First-principles data

PET-OMAD-S (machine-learned potential) gives YLuO3 (P3m1) (-2% biaxial strain in the (0001) plane) a strain-induced change in total energy of 2.796 meV/atom and a ⟨σ∥⟩ (tension positive) of -1.765 GPa.

PW91 predicts that pyrite-type IrO2 has a volume of 9.9 Å3/atom. Experiment gives IrO2 (P42/mnm) a volume of 10.68 Å³/atom (diffraction).

DFT-PBEsol predicts that rock-salt SiC (Fm-3m) has a DOS within ~0.2 eV of EF of 0.142 states/eV per atom and a relative energy E_rel vs. the P63mc (form 1) polymorph of 660.7 meV/atom.

DFT-r2SCAN gives AuIn (Pm-3m) a DOS within ~0.2 eV of EF of 0.413 states/eV per atom and a relative energy vs. the Cm polymorph of 2.45 meV/atom.

DFT (LDA) predicts that rhombohedral CdSnO3 has a theoretical energy band gap of 1.02 eV. When CdSnO3 (R-3) is measured, the band gap is 3.07 eV (ilmenite).

PET-MAD-S 1.6+D3(BJ) (machine-learned potential) gives rhombohedral GaLaO3 (R-3c) a lowest zone-center optical phonon frequency (negative if imaginary) of -36.31 cm-1.

DFT-PBEsol gives Re2Si (P63/mmc) a lowest zone-center optical phonon frequency (negative if imaginary) of -148.2 cm-1.

DFT (LDA) gives SnSiO4 (C2) ((010)-plane biaxial strain: +2%) a strain-induced change in total energy of 0.403 meV/atom and a ⟨σ∥⟩ (tension positive) of 0.413 GPa.

DFT-PBEsol gives AgInB2C2 (P-3m1) a DOS within ~0.2 eV of EF of 0.186 states/eV per atom.

DFT (LDA) gives w-BN (P63mc) (+1.5% biaxial strain in the (0001) plane, other dimensions held) a hole effective mass mh* harmonically averaged over directions of 0.710 m_e.

rVV10 predicts that TaVCN (R3m) has a theoretical energy band gap of 0.00 eV.

DFT-PBE gives t-ZrO2 ((001)-plane biaxial strain: -2.4%) a strain perpendicular to the (001) plane of 1.179 %.

MACE-MPA-0 (machine-learned potential) predicts that Li2TaNbO6 (R3) ((10-10)-plane biaxial strain: +2.25%) has a strain-induced change in total energy of 4.550 meV/atom and a ⟨σ∥⟩ (tension positive) of 2.433 GPa.

PET-OMAD-S (machine-learned potential) gives GaScO3 (Cm) a volume of 11.1 Å3/atom.

DFT-PBE gives AgNiCu2 (P4mm) a formation energy from the elements of 0.13 eV atom⁻¹.

DFT-PBEsol predicts that orthorhombic MoGe2 (uniaxial [100] strain of +3.6%) has a DOS within ~0.4 eV of EF of 0.175 states/eV per atom, a strain-induced change in total energy of 14.88 meV/atom and a stress along the uniaxial loading direction (positive for tension) of 8.412 GPa.